Formula  Space group  System  expt.  Method  Cell volume per atom [Å³ per atom]
Sc3Ni2Os4  Cmcm  -  -  DFT (r2SCAN)  16
ScBiO₃  R3c, rhombohedral  -  ScBiO3 (C2): volume 13.73 Å³/atom (diffraction)  HSEsol  13
CdBa₃Te₅  P6₃/m, hexagonal  -  -  r2SCAN+rVV10  36
Ir6Pb2Bi3S2  R-3m  -  -  DFT (r2SCAN)  21
SiS₂F₁₂  P-3, trigonal  -  -  r2SCAN+rVV10  13
MoTl₃NF₅  P1, triclinic  -  -  r2SCANh  19
CuLiO₂  I4₁/amd, tetragonal  -  -  r2SCAN+U+rVV10  8
Ru₈Nd₇O₂₄  Pm, monoclinic  -  -  DFT (r2SCAN)  12
RuFe₂S₆  P-3, trigonal  -  -  r2SCAN+rVV10  14
TiO₂  Pbcn, orthorhombic  -  TiO2 (P42/mnm): volume 10.38 Å³/atom (diffraction)  r2SCANh  10
Ta₂HfAs  Cmcm, orthorhombic  -  -  DFT (r2SCAN)  18
sulvanite-type TaCu₃Te₄  -  -  -  r2SCAN+rVV10  26
Lu₅Tm₃O₁₂  R-3, rhombohedral  -  -  hybrid DFT (HSE06)  14
Ga₂Cs₃Sb₃  P-62m, hexagonal  -  -  r2SCAN+rVV10  41
GaNaSb₄  F222, orthorhombic  -  -  r2SCAN+rVV10  32
orthorhombic Ga₂Se₃  -  -  Ga2Se3 (Cc): volume 24.56 Å³/atom (diffraction)  HSE06+D3  24
SnMg₃Li₂B₄  P-3m1, trigonal  -  -  DFT (r2SCAN)  14
Pt₄TeSe₃  Cm, monoclinic  -  -  vdW-DF3-opt2  21
Cu4Te3  Pmmn  -  -  DFT (r2SCAN)  21
BiIO₇Se  P2₁/c, monoclinic  -  -  r2SCAN+rVV10  13
Fe₆As₄O₁₅  P-1, triclinic  -  -  DFT (r2SCAN)  15
Ga₂MoNb₄Ti  P-4m2, tetragonal  -  -  DFT (r2SCAN)  17
SiTe₂  Ibam, orthorhombic  -  -  hybrid DFT (HSE06)  41
MnB  Cmcm  -  MnB (Pnma): volume 8.58 Å³/atom (diffraction)  revTPSS  8
gamma-CuI  F-43m  -  volume 29.08 Å³/atom (diffraction)  r2SCAN+rVV10  27
SF₇B  P23, cubic  spin-restricted  SF7B (Pnma): volume 13.77 Å³/atom (diffraction)  r2SCAN+rVV10  15
CoLiK₂H₆  Pnnm, orthorhombic  -  -  r2SCAN+rVV10  12
CdAu2SiTe4  I-42m  -  -  r2SCAN+rVV10  30
Ni₃O₄  Cmmm, orthorhombic  -  -  r2SCAN+U  10
Ni₃Zn₂O₈  R-3m, rhombohedral  -  -  r2SCAN+U  10
Cr₂NiO₇  P2₁/c, monoclinic  -  -  r2SCAN+U  15
IrNa₃B  P4/nmm, tetragonal  -  -  DFT (r2SCAN)  25